GeSi₇ [Cm, #8], at 1.5 GPa; HSE06; calculated minimum vertical band gap 1.529 eV
α-quartz SiO2 [P3221], -0.8% biaxial strain in the (0001) plane; Vashishta (force field); mean atomic volume 12.4 Å³ per atom; vs experimental value: unstrained SiO2 (P3221): volume 13.03 Å³/atom (diffraction)
Mg₄GeSiO₈ [P3m1, #156], -1.5% biaxial strain in the (0001) plane; PBE; elastic strain energy 3.843 meV atom⁻¹; mean biaxial stress (tension positive) -3.460 GPa
HfZrSi₂O₈ [I4̄m2, #119], +1.5% biaxial strain in the (001) plane; MACE-MPA-0 (machine-learned potential); mean atomic volume 11.4 Å³ per atom
WCu₂Al [Fm3̄m, #225]; PBE (remark: doubtful); mean atomic volume 13.7 Å³ per atom
Ga₂SeS, 2D sheet; PBE+D3(BJ) (remark: doubtful); ionization energy 6.05 eV
Al8P3As5 [R3m]; GFN1-xTB (tight binding); C44 26.95 GPa
InGaAlN₃ [Cm, #8]; PET-OMAD-S+D3(BJ) (machine-learned potential); Debye characteristic temperature from elastic data 541.1 K
In₄BAs₂Sb₃ [R3m, #160]; PBEsol; density of states within about 0.2 eV of the Fermi energy 0.091 states/eV per atom
ScZrTaV [Pmm2, #25], +0.75% biaxial strain in the (001) plane; PBEsol; mean atomic volume 18.6 Å³ per atom
Au2HgSiTe4 [I-42m]; MACE-MPA-0+D3(BJ) (machine-learned potential); C44 11.81 GPa; ν_H 0.417; longitudinal wave speed c_L in a polycrystal 2.808 km/s; transverse elastic wave velocity in the polycrystal 1.061 km/s; Debye characteristic temperature from elastic data 114.7 K
Pd₃PtSe₄S₄ [P1̄, #2], -1.5% biaxial strain in the (001) plane; PBEsol; mean biaxial stress (tension positive) -1.703 GPa
Ti₃NiSi₄ [Pm, #6], +0.75% biaxial strain in the (001) plane; r2SCAN; density of states within about 0.2 eV of the Fermi energy 0.441 states/eV per atom
VWCN [P3m1, #156], on the lattice of NbWCN; PBEsol; avg. NN distance r_NN 2.200 Å; average distance from the V site to its 6 nearest neighbors 2.210 Å
In₂AlSb₃ [I4̄m2, #119]; PBEsol (remark: doubtful: it includes the strain energy of another functional's geometry); E_f -0.07 eV/atom
GeSiO4 [Cmmm], +1.5% shear strain between [010] and [100]; HSE06@PBE; calculated minimum vertical band gap 4.634 eV
Al2AsSb [R3m], +1.5% biaxial strain in the (0001) plane; PBE; lowest Γ-point phonon frequency excluding acoustic modes (imaginary reported as negative) 60.84 cm^-1
titanium ditelluride (TiTe₂), 2D sheet; LDA; lowest Γ-point phonon frequency excluding acoustic modes (imaginary reported as negative) 96.55 cm^-1
HfO2 [P42/nmc]; rVV10; calculated minimum vertical band gap 4.584 eV; vs experimental value: HfO2 (monoclinic, P21/c): smallest direct gap 5.61 eV (powder, 300 K, diffuse reflectance)
WMoSSe₃ [P3m1, #156], +4.5% shear strain between [1-100] and [11-20]; LDA (remark: doubtful); m_e* 0.54 m_0
Ti₂ZrSe₆, 2D sheet; r2SCAN; density of states at the Fermi level 0.212 states/eV per atom
CaCuP [P6₃/mmc, #194], -1.5% uniaxial strain along [0001]; revTPSS; density of states within about 0.2 eV of the Fermi energy 0.137 states/eV per atom
Ca2BiNbO6 [Pmm2]; SevenNet-0 (machine-learned potential) (remark: without LO-TO splitting); top zone-centre optical mode 778 cm^-1
Pb3ZrTi2O9 [P4mm]; LDA; m_e* 0.91 m_0
Cs₃TaO₈ [I4̄2m, #121], on the lattice of Rb3TaO8; HSE06@PBE; calculated minimum vertical band gap 5.718 eV
CdHg₂Te₃ [P3m1, #156]; PBE (remark: doubtful); C13 23.04 GPa; C33 56.73 GPa
Ti2GeSi3 [C222], +0.75% uniaxial strain along [001]; PBE; elastic strain energy 0.823 meV atom⁻¹; σ_uniaxial (tensile > 0) 2.519 GPa
MnFePtNi [Pmmm], +1.6% biaxial strain in the (010) plane; PBE; cell parameter a 3.724 Å; lattice parameter b 3.690 Å; unit-cell edge length c 3.857 Å; calculated density 11.42 g/cm³; avg. NN distance r_NN 2.621 Å; smallest first-neighbour distance of platinum 2.621 Å
BaTaPO₂ [P4/mmm, #123]; MACE-MPA-0 (machine-learned potential); E_f -2.10 eV/atom
Ti3InN4 [Pm-3m]; LDA; density of states within about 0.2 eV of the Fermi energy 0.470 states/eV per atom
Pb₅Sn₂S₅Se₂ [R3m, #160], -1.5% biaxial strain in the (10-10) plane; PBE; elastic strain energy 3.452 meV atom⁻¹; mean biaxial stress (tension positive) -1.370 GPa
VMn3O8 [R-3m], +1.5% uniaxial strain along [11-20]; PBE+D3(BJ) (remark: doubtful: the average over energy may be far from the value at the Fermi level itself, and can even change the other way); spin polarization ratio near the Fermi energy 38.90 %